First-principles data

Hg8Ag in I4/mmm
functional: DFT-r2SCAN
density: 12.91 g/cm³
mean distance to the nearest neighbour: 3.167 Å
lattice constant a: 10.07 Å
lattice constant c: 4.342 Å
mean distance from the Hg site to its 12 nearest neighbours: 3.273 Å

Cu2CdGeSe2Te2 in P1, P1 order with 50% unlike pairs
functional: OFR2
remark: doubtful: it includes the strain energy of another functional's geometry
formation energy: -0.20 eV per atom

BaZnAlGa2 in Imm2
functional: PET-OMAD-S (machine-learned potential)
lowest optical phonon at the zone centre (negative if imaginary): 72.83 cm⁻¹

LaYIr2Zn in Pmmn, at 6 GPa
functional: BEEF-vdW
density of states within about 0.4 eV of the Fermi level: 0.576 states/eV per atom

Ti3Co2NiSi3 in P3m1
functional: MACE-MPA-0 (machine-learned potential)
elastic constant C44: 48.84 GPa
Poisson's ratio (Hill average): 0.355
longitudinal speed of sound in a polycrystal: 6.317 km/s
transverse speed of sound in a polycrystal: 2.996 km/s
elastic Debye temperature: 411.6 K

NbCoSe2 in P-4m2
functional: HSEsol
largest spin moment on one atom: 1.800 μB

WNb3S7Te in Pm, at 3 GPa
functional: rev-vdW-DF2
density of states within about 0.4 eV of the Fermi level: 0.641 states/eV per atom

Zr3RuSi3 in C2/m
functional: DFT-r2SCAN
density of states within about 0.4 eV of the Fermi level: 0.456 states/eV per atom

Eu3TiPt4 in P4/mmm
functional: PET-OMat-S (machine-learned potential)
formation energy: -0.86 eV per atom

Cs2KHTe2O8 in C2/m
functional: r²SCAN+D3(BJ)-ATM
electron effective mass: 0.61 electron masses

C7H11NO5 in P-1, +2% uniaxial strain along [010]
functional: DFT-r2SCAN
remark: doubtful
electron effective mass: 6.65 electron masses

CoPt3 in Pm-3m, -0.5% uniaxial strain along [001]
functional: MEAM (force field)
volume: 14.3 Å³ per atom
experiment: unstrained CoPt3 (Pm-3m): volume 14.06 Å³/atom (diffraction)

Nb3W2 in C2/m, on the lattice of V3W2
functional: DFT-r2SCAN
density of states within about 0.2 eV of the Fermi level: 0.472 states/eV per atom
shear modulus (Hill average): 137.3 GPa
Young's modulus (Hill average): 372.0 GPa
Poisson's ratio (Hill average): 0.355
longitudinal speed of sound in a polycrystal: 6.377 km/s
transverse speed of sound in a polycrystal: 3.022 km/s

Sr2Cr2O5 in Pmmm, spins alternating (001) planes
functional: DFT-PBEsol
calculated band gap: 0.00 eV

MgBeZn2Te4 in P3m1
functional: PBEsol+D3(BJ)
calculated smallest direct gap: 1.632 eV

Mg2InO4 in I4/mmm
functional: MACE-MPA-0 (machine-learned potential)
formation energy: -1.56 eV per atom